Computed values

The (101) facet of tetragonal Mg<sub>2</sub>Ba<sub>3</sub> [P4/mmm] (film thickness 12.6 Å) was studied in DFT (LDA), where its electronic DOS in a window of about ±0.2 eV centered on the Fermi energy equals 0.960 states/eV per atom.

A neutral Cu interstitial (Cu<sub>i</sub>) in rhombohedral MoLa<sub>3</sub>O<sub>6</sub> [R-3] (supercell of 40 atoms) was studied in hybrid DFT (HSE06) (remark: not the ground state; doubtful: two programs disagree under PBEsol), where its total magnetic moment per cell equals 11 μB.

The (010) facet of orthorhombic Fe<sub>3</sub>Cr<sub>5</sub> [Cmmm] (film thickness 9.9 Å) was studied in DFT (r2SCAN) (remark: doubtful: the reference from which the result counts may be unsound), where its γ<sub>surf</sub> equals 2.05 J m⁻².

Within DFT (r2SCAN), SrLaNiO4 [I4mm] is found to have an electronic DOS in a window of about ±0.4 eV centered on the Fermi energy of 0.119 states/eV per atom, a spin polarisation near the Fermi level of 93.02 % and a highest spin moment of any atom of 1.012 μB.

A neutral S vacancy in Ag2Ti2HfS6 [P-31m] (33-atom cell, from the pure elements) was studied in DFT (r2SCAN), where its ΔE<sub>f</sub> equals 2.76 eV.

Within PBEsol+D3(BJ), a 2D form of CaPS<sub>3</sub> is found to have a VBM depth below vacuum of 6.83 eV.

Within DFT (PBEsol), orthorhombic CuFe<sub>4</sub>Ni<sub>3</sub> [Cmmm] is found to have a theoretical band gap E<sub>g</sub> of 0.00 eV.

Within DFT (r2SCAN), a Bi-on-Ge substitution (Bi<sub>Ge</sub>) in tetragonal Pd<sub>2</sub>Ge [I4/mmm] (substitution level 1/8) is found to have a unit-cell parameter a of 4.016 Å, a lattice constant c of 6.336 Å, an avg. dopant–NN distance (8 neighbors) of 2.725 Å and an atomic volume change ΔΩ/Ω<sub>0</sub> of 3.618 %.

Within DFT (PBEsol), the (010) facet of orthorhombic BiPd<sub>4</sub>As<sub>3</sub> [Imm2] (film thickness 12.0 Å) is found to have an electronic DOS in a window of about ±0.2 eV centered on the Fermi energy of 0.491 states/eV per atom.

The (001) surface of Hf3N4 [C2/m] (16.2 Å film) was studied in TM, where its theoretical band gap E<sub>g</sub> equals 1.17 eV. Experimentally, bulk Hf3N4 (I-43d) has a band gap of 1.8 eV (at an unstated temperature, by x-ray absorption and emission).

Within HISS, Ca2ZnGa6 [C2/m] is found to have a theoretical band gap E<sub>g</sub> of 0.00 eV.

Within DFT (PBEsol), a neutral vacant Ru site (Va<sub>Ru</sub>) in hexagonal Ga<sub>3</sub>Ru<sub>2</sub>La [P6/mmm] (supercell of 36 atoms) is found to have an electronic DOS in a window of about ±0.4 eV centered on the Fermi energy of 0.803 states/eV per atom.

The (110) facet of tetragonal Rh<sub>4</sub>TiZr<sub>3</sub> [P4/mmm] (film thickness 8.8 Å) was studied in DFT (r2SCAN), where its γ<sub>surf</sub> equals 1.63 J m⁻².

A 2D form of monoclinic MoWS<sub>3</sub>Se [C2/m] (2-layer) was studied in r2SCAN+rVV10, where its directionally averaged hole effective mass (harmonic mean) equals 1.289 m_0.

Within DFT (r2SCAN), Sn substituting for V in MgV2O4 [I41/amd] (1 in 8) (remark: not the ground state) is found to have an electronic DOS in a window of about ±0.4 eV centered on the Fermi energy of 0.310 states/eV per atom, a spin polarisation near the Fermi level of 99.94 %, a total magnetic moment per cell of 15 μB and a highest spin moment of any atom of 1.854 μB.

Within HSEsol, the (100) facet of tetragonal calcium copper oxychloride [I4/mmm] (film thickness 5.7 Å) is found to have a theoretical band gap E<sub>g</sub> of 0.00 eV. When bulk Ca2CuO2Cl2 (I4/mmm) is measured, the band gap is 2.0 eV (single crystal, 77 K, scanning tunnelling spectroscopy).

Within hybrid DFT (HSE06), a neutral Cl vacancy in BaHOCl [Pnma] (32-atom cell) is found to have a theoretical maximum gap around the Fermi energy of 4.513 eV, a theoretical ε(lowest unoccupied) − ε(highest occupied) of 1.060 eV, a total magnetic moment per cell of 1 μB and a highest spin moment of any atom of 0.024 μB.

The (101) facet of tetragonal Zn<sub>2</sub>GeTe<sub>4</sub> [I-42m] (film thickness 21.3 Å) was studied in HSEsol, where its electron affinity χ equals 4.21 eV.

A thin (110)-oriented layer of PtFeSc<sub>2</sub> (≈11 Å thick, Fe → Ru substitution at the outermost Fe sites) was studied in hybrid DFT (HSE06), where its work function equals 4.01 eV.

Within DFT (PBEsol), neutral antisite Pt on the Y sublattice (Pt<sub>Y</sub>) in trigonal Pt<sub>2</sub>YSrP<sub>2</sub> [P-3m1] (24-atom cell, chemical potentials of the pure elements) is found to have a ΔE<sub>f</sub> of 4.59 eV.

Within DFT (r2SCAN), a Ge-on-Ga substitution (Ge<sub>Ga</sub>) (site 2 of 2) in rhombohedral AlGaSb<sub>2</sub> [R3m] (substitution level 1/8) is found to have a unit-cell parameter a of 4.378 Å, a lattice constant c of 42.55 Å, an avg. dopant–NN distance (4 neighbors) of 2.713 Å and an atomic volume change ΔΩ/Ω<sub>0</sub> of 0.909 %.

Sr2Ir4InGe3 [C222] was studied in r2SCAN+D3(BJ)-ATM+SOC, where its electronic DOS in a window of about ±0.4 eV centered on the Fermi energy equals 0.422 states/eV per atom.

The (100) facet of monoclinic ZnNiRh<sub>4</sub> [C2/m] (film thickness 13.0 Å) was studied in hybrid DFT (HSE06), where its theoretical band gap E<sub>g</sub> equals 0.00 eV.

A neutral Cr vacancy in Ta2CrFe3 [R-3m] (24-atom cell) was studied in DFT (r2SCAN), where its average nearest-neighbor outward relaxation at the defect site equals -0.081 Å and its maximum atomic displacement in the host lattice equals 0.095 Å.

A neutral vacant P site (Va<sub>P</sub>) in rhombohedral Cu<sub>3</sub>Na<sub>2</sub>KP<sub>2</sub> [R-3m] (32-atom cell, chemical potentials of the pure elements) was studied in TM (remark: doubtful: it includes the strain energy of another functional's geometry), where its ΔE<sub>f</sub> equals 3.13 eV.

tetragonal Al<sub>3</sub>GaPt<sub>4</sub>Sr<sub>2</sub> [P-4m2] was studied in HISS, where its electronic DOS in a window of about ±0.4 eV centered on the Fermi energy equals 0.360 states/eV per atom.

Within hybrid DFT (HSE06), Be12Nb17V [P4/m] is found to have an electronic DOS in a window of about ±0.4 eV centered on the Fermi energy of 0.768 states/eV per atom.

monoclinic CuSc<sub>2</sub>C<sub>2</sub> [C2/m] was studied in DFT (r2SCAN), where its formation energy equals -0.28 eV/atom.

Within hybrid DFT (HSE06), cubic BiRb<sub>6</sub>AsS<sub>8</sub> [P-43m] is found to have a theoretical band gap E<sub>g</sub> of 2.27 eV.

The (010) facet of monoclinic La<sub>4</sub>N<sub>2</sub>SSe<sub>2</sub> [C2/m] (film thickness 6.0 Å) was studied in GAM (remark: doubtful: the gap is so narrow that the bands may be crossed or inverted), where its theoretical direct gap E<sub>g</sub>,dir equals 0.032 eV.

Within optPBE-vdW, YScS3 [Cmcm] is found to have a theoretical band gap E<sub>g</sub> of 0.54 eV.

Within DFT (r2SCAN), a Sc-on-In substitution (Sc<sub>In</sub>) in rhombohedral silver indium diselenide [R-3m] (substitution level 1/7) is found to have a unit-cell parameter a of 3.959 Å, a lattice constant c of 19.88 Å, an avg. dopant–NN distance (6 neighbors) of 2.761 Å and an atomic volume change ΔΩ/Ω<sub>0</sub> of -0.321 %.